PBE0 predicts that fluorite-type CrO₂ in Fm3̄m has a mean atomic volume of 8.4 Å3/atom. In the lab, CrO2 (P42/mnm) shows a volume of 9.50 Å³/atom (diffraction). DFT-LDA gives AlIr₂Sr₂Si in P4mm (-1.5% (001) biaxial strain) a mean atomic volume of 22.0 Å3/atom. HSE06 hybrid DFT gives ordered ZnS₀.₂₅Se₀.₇₅ in Cm a mean atomic volume of 22.4 Å3/atom. EAM (force field) gives Al₃CuW₄ in P3m1 a mean atomic volume of 16.8 Å3/atom.